| Crystal | Space group | Case | observed | Method | Remark | Result |
|---|---|---|---|---|---|---|
| face-centered cubic Ni | - | - | C12 147 GPa (fcc, single crystal), C44 124.2 GPa (fcc), ordered moment 0.6 μB (for Ni, reduced to saturation at 0 K), Poisson's ratio 0.31 (293 K), longitudinal speed of sound 5.81 km/s (298 K), transverse speed of sound 3 km/s (polycrystal, 295 K) | PBE | - | elastic constant C12 158.3 GPa; elastic constant C44 128.3 GPa; maximum local spin moment 0.627 μ_B; Poisson's ratio (Hill) 0.296; polycrystalline longitudinal elastic wave velocity v_l 5.984 km/s; isotropic aggregate V_S 3.223 km/s |
| fcc Co | - | - | C12 160 GPa (298 K), C44 92 GPa (298 K), Poisson's ratio 0.337 (β (fcc), 298 K); Co (cubic close-packed (fcc), nanocrystalline, Fm-3m): ordered moment 1.8 μB (film, 21.6 nm, for Co, 300 K, SQUID magnetometry); Co (fcc + hcp): longitudinal speed of sound 5.749 km/s (polycrystal, cast, mixed 33% fcc and 67% hcp); Co (hcp, P63/mmc): transverse speed of sound 3037 m/s (polycrystal) | PBEsol | - | elastic constant C12 201.2 GPa; elastic constant C44 167.4 GPa; maximum local spin moment 1.587 μ_B; Poisson's ratio (Hill) 0.295; polycrystalline longitudinal elastic wave velocity v_l 6.550 km/s; isotropic aggregate V_S 3.535 km/s |
| L12 FeNi₃ | Pm3̄m | - | C12 148 GPa (298 K), C44 124 GPa (298 K), ordered moment 2.75 μB (for Fe, neutron diffraction) | PBEsol | - | elastic constant C12 178.7 GPa; elastic constant C44 149.1 GPa; maximum local spin moment 2.833 μ_B |
| bcc Fe | Im3̄m | - | C12 140 GPa (α, 298 K), C44 116.4 GPa (α, single crystal), ordered moment 2.2 μB (for Fe, by neutron scattering) | PBE | - | elastic constant C12 144.4 GPa; elastic constant C44 97.02 GPa; maximum local spin moment 2.194 μ_B |
| CrZrCN | P4/mmm | - | - | PBEsol | - | elastic constant C12 179.2 GPa; elastic constant C13 104.0 GPa; elastic constant C33 447.9 GPa; elastic constant C44 125.7 GPa; maximum local spin moment 1.991 μ_B; Poisson's ratio (Hill) 0.234 |
| AuMn | Pm3̄m | with the lattice vectors of NiMn | unstrained AuMn (distorted CsCl type, P4/mmm): ordered moment 3.5 μB (for Mn) | r2SCAN | - | elastic constant C12 404.3 GPa; elastic constant C44 198.7 GPa; maximum local spin moment 3.740 μ_B; Poisson's ratio (Hill) 0.414 |
| Ru₂MnSn | Fm3̄m | - | ordered moment 3.4 μB (for Mn, 15 K, neutron powder diffraction) | PBEsol | not the ground state | elastic constant C12 179.4 GPa; elastic constant C44 128.3 GPa; maximum local spin moment 3.069 μ_B; Poisson's ratio (Hill) 0.308; polycrystalline longitudinal elastic wave velocity v_l 5.749 km/s; isotropic aggregate V_S 3.027 km/s |
| VMn₂Sn | Fm3̄m | - | - | PBEsol | doubtful | elastic constant C12 162.1 GPa; elastic constant C44 107.9 GPa; maximum local spin moment 0.751 μ_B; Poisson's ratio (Hill) 0.308; polycrystalline longitudinal elastic wave velocity v_l 6.179 km/s; isotropic aggregate V_S 3.256 km/s |
| Heusler ZrCo2Sn | Fm-3m | - | - | PBEsol | - | elastic constant C12 128.9 GPa; elastic constant C44 95.60 GPa; maximum local spin moment 1.045 μ_B; Poisson's ratio (Hill) 0.294; polycrystalline longitudinal elastic wave velocity v_l 5.574 km/s; isotropic aggregate V_S 3.010 km/s |
| CsCl-type VFe | - | - | ordered moment 0.91 μB (for Fe, ordered alloy, average Fe moment) | r2SCAN | doubtful | elastic constant C12 51.02 GPa; elastic constant C44 99.17 GPa; maximum local spin moment 2.379 μ_B |
| CdFeO₂ | P4/mmm | with the lattice vectors of MgCdO₂ | - | PBEsol | - | elastic constant C12 138.1 GPa; elastic constant C13 139.4 GPa; elastic constant C33 224.0 GPa; elastic constant C44 40.73 GPa; maximum local spin moment 3.625 μ_B; Poisson's ratio (Hill) 0.387 |
| NiMn | P4/mmm | with the lattice vectors of IrMn | - | PBE | - | elastic constant C12 9.92 GPa; elastic constant C13 92.77 GPa; elastic constant C33 154.6 GPa; elastic constant C44 68.00 GPa; maximum local spin moment 3.522 μ_B; Poisson's ratio (Hill) 0.298 |
| fcc Cu | - | - | C12 122.5 GPa (fcc), Poisson's ratio 0.33 (fcc, polycrystal), longitudinal speed of sound 5010 m/s (298 K, rolled) | PBEsol | doubtful | elastic constant C12 145.5 GPa; Poisson's ratio (Hill) 0.341; polycrystalline longitudinal elastic wave velocity v_l 5.121 km/s |
| CuAu-type NiPt | - | - | Ni0.5Pt0.5 (alloy, Fm-3m): ordered moment 0.28 μB (for Ni, magnetic diffuse neutron scattering) | r2SCAN | - | elastic constant C12 150.3 GPa; elastic constant C13 186.9 GPa; elastic constant C33 296.5 GPa; elastic constant C44 135.7 GPa; maximum local spin moment 0.923 μ_B; Poisson's ratio (Hill) 0.311 |
| CrTaC₂ | P4/mmm | - | - | PBEsol | - | elastic constant C12 208.8 GPa; elastic constant C13 101.9 GPa; elastic constant C33 629.3 GPa; elastic constant C44 151.2 GPa; maximum local spin moment 2.009 μ_B |
| CoAl2 | P-3m1 | - | - | PBEsol | - | elastic constant C12 97.67 GPa; elastic constant C13 59.20 GPa; elastic constant C33 291.3 GPa; elastic constant C44 53.47 GPa; maximum local spin moment 0.469 μ_B; Poisson's ratio (Hill) 0.291 |
| CoPtAgAl | P4mm | - | - | PBE | - | elastic constant C12 91.51 GPa; elastic constant C13 141.4 GPa; elastic constant C33 132.5 GPa; elastic constant C44 75.74 GPa; maximum local spin moment 1.077 μ_B; Drude plasma energy ħω_p averaged over directions 4.704 eV |
| full-Heusler Co₂MnGa | - | - | ordered moment 3 μB (L21, for Mn) | PBEsol | - | elastic constant C12 193.9 GPa; elastic constant C44 159.8 GPa; maximum local spin moment 2.573 μ_B; Poisson's ratio (Hill) 0.314; polycrystalline longitudinal elastic wave velocity v_l 6.255 km/s; isotropic aggregate V_S 3.259 km/s |
| B2 FeAl | - | - | ordered moment 0 μB (for Fe) | PW91 | - | elastic constant C12 136.7 GPa; elastic constant C44 138.3 GPa; maximum local spin moment 0.733 μ_B; Drude plasma energy ħω_p averaged over directions 5.711 eV; ⟨ρλ⟩ (orientational average) 6.119 10⁻¹⁶ Ω m²; Poisson's ratio (Hill) 0.263 |
| IrCo₂Al | P4/mmm | - | - | PBE | - | elastic constant C12 100.9 GPa; elastic constant C13 196.0 GPa; elastic constant C33 251.6 GPa; elastic constant C44 175.5 GPa; maximum local spin moment 1.107 μ_B; Drude plasma energy ħω_p averaged over directions 4.780 eV |
| TmAg2In | Fm-3m | - | - | PBEsol | - | elastic constant C12 70.05 GPa; elastic constant C44 33.65 GPa; maximum local spin moment 1.370 μ_B; Poisson's ratio (Hill) 0.377; polycrystalline longitudinal elastic wave velocity v_l 3.199 km/s; isotropic aggregate V_S 1.420 km/s |
| rock-salt CrN | - | - | ordered moment 2.4 μB (for Cr, in the orthorhombic phase below the Néel point, by neutron diffraction); CrN (Fm-3m): Poisson's ratio 0.22 (film) | PBEsol | not the ground state | elastic constant C12 95.31 GPa; elastic constant C44 66.24 GPa; maximum local spin moment 1.847 μ_B; Poisson's ratio (Hill) 0.298; polycrystalline longitudinal elastic wave velocity v_l 7.210 km/s; isotropic aggregate V_S 3.869 km/s |
| L10 FeNi | - | - | Fe0.5Ni0.5 (alloy, Fm-3m): ordered moment 2.54 μB (single crystal, for Fe, 300 K, disordered, neutron scattering) | PBEsol | - | elastic constant C12 45.28 GPa; elastic constant C13 163.7 GPa; elastic constant C33 336.9 GPa; elastic constant C44 143.1 GPa; maximum local spin moment 2.533 μ_B; Poisson's ratio (Hill) 0.288 |
| Ni₃Ga | Pm3̄m | - | C12 123.2 GPa (rectangular parallelepiped resonance), C44 107.5 GPa (rectangular parallelepiped resonance) | PBE | - | elastic constant C12 150.3 GPa; elastic constant C44 112.6 GPa; maximum local spin moment 0.275 μ_B; Poisson's ratio (Hill) 0.313; polycrystalline longitudinal elastic wave velocity v_l 5.632 km/s; isotropic aggregate V_S 2.939 km/s |